Simulation summary

PBE+U run on EuCo9Ge2 (I4_1/amd, #141) finished: volume per atom = 13.0 Å³/atom
DFT-PBE run on PbRuO2Se (P4/mmm, #123), pressurized to 15 GPa finished: density of states within about 0.2 eV of the Fermi energy = 0.696 states/eV per atom
DFT-PBE run on HfTaSe4, atomically thin sheet, uniaxial strain εyy = -2%, y in-plane and ⊥ shortest lattice vector finished: unit-cell parameter a = 3.632 Å, unit-cell parameter b = 6.165 Å, ⟨dNN⟩ = 2.622 Å, thickness d from the bottommost to the topmost atom = 3.282 Å, d_min(Ta–first shell) = 2.607 Å, largest Ta–ligand distance in the first coordination shell = 2.628 Å
GW (G₀W₀@PBE) run on w-boron nitride (P6_3mc, #186), biaxially strained by -1% in the (10-10) plane finished: computed lowest direct band-gap energy E_dir = 10.32 eV; vs lab value: BN (hexagonal (layered), P63/mmc): smallest direct gap 6.42 eV (film, 300 K, photocurrent excitation spectroscopy)